In the lab, NiO (Fm-3m) shows a shear modulus of 90.8 GPa (at 298 K, from the elastic constants) and a Young's modulus of 231.9 GPa (single crystal, 298 K). When NiO [#194] is calculated with r2SCAN, the shear modulus μ is 88 GPa and the elastic modulus (E) is 232 GPa.
When Fe2Ti2O7 [Cm] is calculated with r2SCAN+U, the shear modulus μ is 28 GPa and the elastic modulus (E) is 75 GPa.
We ran r2SCAN on chalcopyrite MgSiAs2 [I-42d] and found that its shear modulus μ is 32 GPa and its elastic modulus (E) is 83 GPa.
When CsCe(BO3)F2 [#2] is calculated with r2SCAN+rVV10, the shear modulus μ is 11 GPa and the elastic modulus (E) is 30 GPa.